Simulation summary

- CrNbN₂ (R3̄m), 10 GPa: PBEsol net moment 0.44 μB/atom
- InGaAlN3 (Imm2), +3.6% biaxial strain in the (001) plane, other dimensions held: PBE mean electron mass 0.10 m_e
- fcc rhodium, 6 GPa: LAK volume 14.2 Å³/atom; vs experiment: Rh (Fm-3m) at ambient pressure: volume = 13.75 Å³/atom (diffraction)
- B2 AlNi (Pm3̄m), biaxially strained by +4.5% in the (111) plane, cell otherwise fixed: EAM (force field) (remark: without LO-TO splitting) top optical phonon 315 cm-1
- CdZn3O4 (Cm), +1.5% biaxial strain in the (001) plane: PBE lattice constant a 11.05 Å, lattice constant b 6.852 Å, lattice constant c 7.967 Å, density 5.670 g/cm³, mean distance to the nearest neighbour 2.037 Å, shortest distance from Zn to its first shell of neighbours 1.991 Å
- t-hafnium oxide, +1.5% strain applied along the [001] axis: LDA volume 10.7 Å³/atom; vs experiment: unstrained HfO2 (P21/c): volume = 11.53 Å³/atom (diffraction)
- MnCoPb (F4̄3m): PBEsol volume 18.1 Å³/atom
- Y₂OSe₂, sheet: PET-MAD-S 1.6+D3(BJ) (machine-learned potential) mean in-plane Young's modulus of the sheet 189.8 N/m
- Fe₂ReO₆ (P4₂/mnm): PBE+U largest spin moment on one atom 4.250 μB
- ReAg (Cmmm): vdW-DF2 density of states within about 0.2 eV of the Fermi level 0.945 states/eV per atom, mean Fermi velocity 4.821 10⁵ m/s
- VC (vanadium carbide) (P6̄m2), under biaxial strain of -2% in the (0001) plane: r2SCAN net moment 0.40 μB/atom
- CsBiO2 (C2/c): PET-OMAD-S (machine-learned potential) volume 23.8 Å³/atom